With r²SCAN, we obtain for WCrB8 [Pmn21, #31] (pressure: 8 GPa) an atomic volume of 7.8 Å3/atom.
Calculations on MgBaAsH [P4/nmm, #129] with SevenNet-0 (machine-learned potential) yield an atomic volume of 23.7 Å3/atom.
Calculations on Ba2IrO6 [Fm-3m] with HSE06 yield an atomic volume of 15.2 Å3/atom.
With r²SCAN, we obtain for Au3Cu [P63/mmc] an atomic volume of 16.1 Å3/atom. As measured, Au3Cu (Pm-3m) has a volume of 15.76 Å³/atom (diffraction).